Task: estimate the PBE result for tetragonal Fe₉LuGe₂ (I4₁/amd).
Answer: a 10.06 Å and lattice constant c 6.286 Å

Task: estimate the PBE result for hexagonal ZnLiC₁₂ (P6/mmm) (+0.8% biaxial strain in the (11-20) plane).
Answer: a 4.321 Å, lattice constant c 11.88 Å, theoretical density 1.880 g cm⁻³, avg. NN distance r_NN 1.704 Å, minimum distance from C to its nearest neighbors 1.433 Å and first-shell C bond distance (max.) 1.439 Å

In the lab, WO3 (monoclinic, P21/c) shows a = 7.297, b = 7.528, c = 7.68 Å (powder, P21/n setting, XRD Rietveld refinement, on the paper's own axes). In the lab, unstrained WO3 (P21/c) shows a density of 7.16 g/cm³ (specific gravity).
Q: What does PBE give for monoclinic WO₃ (P2₁/c) (+2% uniaxial strain along [100])?
A: The a is 7.887 Å, the lattice parameter b is 7.541 Å, the lattice constant c is 7.765 Å, the theoretical density is 6.668 g cm⁻³, the avg. NN distance r_NN is 1.820 Å and the minimum distance from O to its nearest neighbors is 1.786 Å.

Q: What does PBE+U give for tetragonal CrCa₂O₃F (P4/nmm)?
A: The a is 3.883 Å and the lattice constant c is 11.99 Å.

In the lab, unstrained TiSrO3 (cubic perovskite, Pm-3m) shows a density of 5.116 g/cm³ (X-ray density).
Q: What does PBE give for orthorhombic TiSrO₃ (Amm2) (-3% uniaxial strain along [001])?
A: The a is 3.964 Å, the lattice parameter b is 5.609 Å, the lattice constant c is 5.444 Å, the theoretical density is 5.035 g cm⁻³, the avg. NN distance r_NN is 2.088 Å and the minimum distance from Sr to its nearest neighbors is 2.691 Å.

Task: estimate the PBE result for rhombohedral Nb₃ZrN₄ (R3̄m).
Answer: a 3.161 Å, lattice constant c 30.77 Å, theoretical density 7.968 g cm⁻³, avg. NN distance r_NN 2.221 Å, minimum distance from Nb to its nearest neighbors 2.206 Å and first-shell Nb bond distance (max.) 2.228 Å

Q: What does r2SCAN give for tetragonal NbRuBa₂O₆ (P4/mmm) (+3% uniaxial strain along [110])?
A: The a is 4.115 Å, the lattice constant c is 8.033 Å, the theoretical density is 6.899 g cm⁻³, the avg. NN distance r_NN is 2.170 Å, the minimum distance from O to its nearest neighbors is 1.949 Å and the first-shell O bond distance (max.) is 2.067 Å.

Task: estimate the PBE result for trigonal Sn₂ZnNi (P3̄m1) (-2% biaxial strain in the (0001) plane).
Answer: a 4.156 Å, lattice constant c 5.140 Å, theoretical density 7.806 g cm⁻³, avg. NN distance r_NN 2.600 Å, minimum distance from Ni to its nearest neighbors 2.570 Å and first-shell Ni bond distance (max.) 2.631 Å

As measured, unstrained CeO2 (Fm-3m) has a = 5.412 Å (Guinier X-ray powder diffraction) and a density of 7132 kg/m³ (296 K).
Task: estimate the PBEsol result for fluorite CeO₂ (-1% biaxial strain in the (111) plane).
Answer: a 5.383 Å, theoretical density 7.333 g cm⁻³, avg. NN distance r_NN 2.321 Å, minimum distance from Ce to its nearest neighbors 2.321 Å, first-shell Ce bond distance (max.) 2.360 Å and relative change in the (111) interplanar spacing 1.142 %

Q: What does PBE give for rhombohedral ordered MgTe₀.₂₅Se₀.₇₅ (R3m)?
A: The a is 4.326 Å, the lattice constant c is 42.48 Å, the theoretical density is 3.340 g cm⁻³, the avg. NN distance r_NN is 2.618 Å, the minimum distance from Se to its nearest neighbors is 2.595 Å and the first-shell Se bond distance (max.) is 2.627 Å.

Experiment gives unstrained CuAlTe2 (chalcopyrite, I-42d) a = 5.976, c = 11.8 Å (298 K) and a density of 5.5 g/cm³.
Q: What does PBE give for CuAlTe2 (I-42d) (-2.4% uniaxial strain along [110])?
A: The a is 6.020 Å, the lattice constant c is 12.26 Å, the theoretical density is 5.168 g cm⁻³, the avg. NN distance r_NN is 2.602 Å, the minimum distance from Al to its nearest neighbors is 2.650 Å and the first-shell Al bond distance (max.) is 2.662 Å.

Q: What does PBE give for rhombohedral TaLaBa₂O₆ (R3̄) (-1.5% uniaxial strain along [0001])?
A: The a is 6.225 Å, the lattice constant c is 14.72 Å, the theoretical density is 6.963 g cm⁻³, the avg. NN distance r_NN is 2.204 Å, the minimum distance from O to its nearest neighbors is 2.019 Å and the first-shell O bond distance (max.) is 2.019 Å.

Q: What does PBE+D3(BJ) give for trigonal MoTaS₂Te₂ (P3m1) (at 3 GPa)?
A: The a is 3.350 Å, the lattice constant c is 12.40 Å, the theoretical density is 8.211 g cm⁻³, the avg. NN distance r_NN is 2.531 Å, the minimum distance from Te to its nearest neighbors is 2.708 Å and the first-shell Te bond distance (max.) is 2.765 Å.

Task: estimate the PBE result for monoclinic GeSi₂N₄ (Pm) (+0.5% uniaxial strain along [010]).
Answer: a 7.777 Å, lattice parameter b 2.999 Å, lattice constant c 7.808 Å, theoretical density 3.879 g cm⁻³, avg. NN distance r_NN 1.758 Å and minimum distance from Ge to its nearest neighbors 1.823 Å

As measured, BiTeCl (P63mc) has a = 4.245, c = 12.399 Å (hexagonal layered low-pressure phase, single crystal, single-crystal XRD).
Task: estimate the PBE+D3(BJ) result for hexagonal BiTeCl (P6₃mc).
Answer: a 4.245 Å, lattice constant c 12.45 Å, theoretical density 6.362 g cm⁻³ and avg. NN distance r_NN 2.990 Å

Q: What does PBE give for rhombohedral LuScO₃ (R3̄c)?
A: The a is 5.620 Å, the lattice constant c is 14.49 Å, the theoretical density is 6.734 g cm⁻³ and the avg. NN distance r_NN is 2.015 Å.

Task: estimate the PBEsol result for a 2D sheet of BiSbSeTe₂ (+3% uniaxial strain along a shortest lattice vector).
Answer: a 4.335 Å, lattice parameter b 7.253 Å, avg. NN distance r_NN 2.978 Å, separation of the outermost nuclei along the surface normal 7.046 Å, minimum distance from Bi to its nearest neighbors 3.027 Å and first-shell Bi bond distance (max.) 3.054 Å

Q: What does PBE give for tetragonal NbTiSr₂O₆ (P4/mmm)?
A: The a is 4.007 Å, the lattice constant c is 8.004 Å, the theoretical density is 5.324 g cm⁻³, the avg. NN distance r_NN is 2.147 Å, the minimum distance from Ti to its nearest neighbors is 1.990 Å and the first-shell Ti bond distance (max.) is 2.003 Å.

Task: estimate the PBE result for trigonal AlGaInN₃ (P3m1) (at 6 GPa).
Answer: a 3.256 Å, lattice constant c 16.06 Å, theoretical density 5.711 g cm⁻³, avg. NN distance r_NN 1.944 Å, minimum distance from In to its nearest neighbors 2.075 Å and first-shell In bond distance (max.) 2.174 Å

Task: estimate the PBE+D3(BJ) result for TiSn2S6 (P-3m1) (-1.2% biaxial strain in the (0001) plane).
Answer: a 3.535 Å, lattice constant c 17.30 Å, theoretical density 4.235 g cm⁻³, avg. NN distance r_NN 2.515 Å, minimum distance from Ti to its nearest neighbors 2.450 Å and first-shell Ti bond distance (max.) 2.450 Å

Q: What does PBE+U give for trigonal InCr₂Mo₄O₁₇ (P3̄m1)?
A: The a is 5.515 Å and the lattice constant c is 14.16 Å.

Q: What does PBEsol give for BaSr2Ti3O9 (Cmmm) (+1% biaxial strain in the (001) plane)?
A: The a is 5.614 Å, the lattice parameter b is 16.82 Å, the lattice constant c is 3.902 Å, the theoretical density is 5.411 g cm⁻³, the avg. NN distance r_NN is 2.127 Å and the minimum distance from Ba to its nearest neighbors is 2.807 Å.

Q: What does PBE give for tetragonal Al₄Cu₁₁Ag (P4̄m2) (+1% biaxial strain in the (001) plane)?
A: The a is 3.726 Å, the lattice constant c is 15.06 Å, the theoretical density is 7.263 g cm⁻³, the avg. NN distance r_NN is 2.617 Å, the minimum distance from Cu to its nearest neighbors is 2.610 Å and the first-shell Cu bond distance (max.) is 2.750 Å.

Task: estimate the PBE result for tetragonal GaMg₆LiO₈ (P4/mmm) (-1% uniaxial strain along [110]).
Answer: a 4.212 Å, lattice constant c 8.519 Å, theoretical density 3.851 g cm⁻³, avg. NN distance r_NN 2.043 Å, minimum distance from O to its nearest neighbors 1.931 Å and first-shell O bond distance (max.) 2.328 Å

Task: estimate the PBE result for rhombohedral Co₃HoSi₇ (R3̄c).
Answer: a 7.331 Å and lattice constant c 19.07 Å

Task: estimate the PBE+U result for EuCo5As3 (Cmcm).
Answer: a 3.744 Å, lattice parameter b 12.04 Å and lattice constant c 11.77 Å

Q: What does PBE give for Mg2STe (P3m1)?
A: The a is 4.316 Å, the lattice constant c is 7.018 Å, the theoretical density is 3.055 g cm⁻³, the avg. NN distance r_NN is 2.554 Å, the minimum distance from Te to its nearest neighbors is 2.737 Å and the first-shell Te bond distance (max.) is 2.823 Å.

Task: estimate the PBE+U result for orthorhombic VPbY₃O₈ (Cmcm).
Answer: a 5.667 Å, lattice parameter b 17.87 Å and lattice constant c 7.469 Å

Task: estimate the PBEsol result for TiSiO4 (Cmmm) (+3% uniaxial strain along [001]).
Answer: a 6.159 Å, lattice parameter b 6.261 Å, lattice constant c 2.869 Å, theoretical density 4.201 g cm⁻³, avg. NN distance r_NN 1.829 Å and minimum distance from O to its nearest neighbors 1.787 Å

In experiments on CrO2 (P42/mnm), a = 4.41, c = 2.91 Å (tetragonal) and the density is 4.89 g/cm³ (tetragonal, 298 K).
Task: estimate the PBEsol result for rutile CrO₂.
Answer: a 4.396 Å, lattice constant c 2.890 Å, theoretical density 4.994 g cm⁻³, avg. NN distance r_NN 1.886 Å, minimum distance from O to its nearest neighbors 1.886 Å and first-shell O bond distance (max.) 1.893 Å

Task: estimate the PBE result for trigonal InScYN₃ (P3m1).
Answer: a 3.355 Å, lattice constant c 8.042 Å, theoretical density 6.156 g cm⁻³, avg. NN distance r_NN 2.330 Å, minimum distance from In to its nearest neighbors 2.353 Å and first-shell In bond distance (max.) 2.387 Å

Task: estimate the PBE result for orthorhombic Ru₆MgAs₂P₂ (Amm2).
Answer: a 3.635 Å, lattice parameter b 7.062 Å, lattice constant c 12.46 Å, theoretical density 8.748 g cm⁻³, avg. NN distance r_NN 2.441 Å and minimum distance from Mg to its nearest neighbors 2.831 Å